formula, space group, theory, remark, Pugh's ductility index (B/G), compressional wave velocity [km/s], transverse elastic wave velocity vt [km/s], Debye-averaged speed of sound [km/s], Debye temperature (ΘD) [K], minimum phonon thermal conductivity [W/mK], observed
Sr6In2N, Fm-3m, r2SCAN, "metallic, and in good metals electrons carry most of the heat", 1.58, 3.44, 2.01, 2.23, 204, 0.39, -
yttrium magnesium vanadium oxide Y2MgVO6, "P2_1/c, monoclinic", r2SCAN+U, -, 1.93, 7.63, 4.23, 4.71, 629, 1.8, -
titanium iridium telluride Ti6IrTe2, "P-62m, hexagonal", r2SCAN, "metallic, and in good metals electrons carry most of the heat", 2.24, 5.33, 2.82, 3.15, 358, 0.89, -
Tb-Pd-Ga compound TbPd2Ga, "Pnma, orthorhombic", r2SCAN, "metallic, and in good metals electrons carry most of the heat", 3.34, 4.07, 1.88, 2.12, 240, 0.63, -
Ac2AsH2I, "P-3m1, trigonal", r2SCAN, -, 1.39, 3.63, 2.20, 2.43, 248, 0.53, -
SeS2, "P1, triclinic", r2SCAN+rVV10, -, 1.78, 2.56, 1.45, 1.61, 158, 0.33, -
LaO(NO3), "Pcca, orthorhombic", r2SCAN+rVV10, -, 2.06, 4.86, 2.64, 2.94, 376, 1.0, -
Y-Ir-Pd compound Y4IrPd3, "P4/mmm, tetragonal", r2SCAN, "metallic, and in good metals electrons carry most of the heat", 2.99, 4.21, 2.03, 2.28, 246, 0.60, -
scandium rhodium phosphide ScRhP, "Pnma, orthorhombic", r2SCAN, "metallic, and in good metals electrons carry most of the heat", 1.86, 6.78, 3.79, 4.22, 509, 1.3, "ScRhP (P-62m): Debye temperature 287 K (polycrystal, calorimetric, T^3 term of heat capacity)"
Ca-Rh-Cu compound Ca2Rh3Cu, "R-3m, rhombohedral", r2SCAN, "metallic, and in good metals electrons carry most of the heat", 2.49, 4.99, 2.55, 2.86, 329, 0.84, -
Ir2AgSn4, R-3m, r2SCAN, "metallic, and in good metals electrons carry most of the heat", 2.98, 3.69, 1.78, 2.00, 214, 0.52, -
Ba2CuO2I, "P2_1/m, monoclinic", r2SCAN+rVV10, -, 2.67, 3.17, 1.58, 1.78, 175, 0.38, -
Sr-Pd-Pt-Ga compound SrPdPt2Ga4, "R-3m, rhombohedral", r2SCAN, "metallic, and in good metals electrons carry most of the heat", 2.48, 3.69, 1.89, 2.12, 238, 0.59, -
hafnium copper sulfide Hf4Cu2S, "C2/m, monoclinic", r2SCAN, "metallic, and in good metals electrons carry most of the heat", 2.27, 4.40, 2.32, 2.59, 294, 0.73, -
CaSc2SiN4, "Cmcm, orthorhombic", r2SCAN, -, 1.49, 9.37, 5.58, 6.18, 808, 2.2, -
Heusler SmCu2In, -, r2SCAN, "metallic, and in good metals electrons carry most of the heat", 2.32, 4.04, 2.11, 2.37, 266, 0.66, -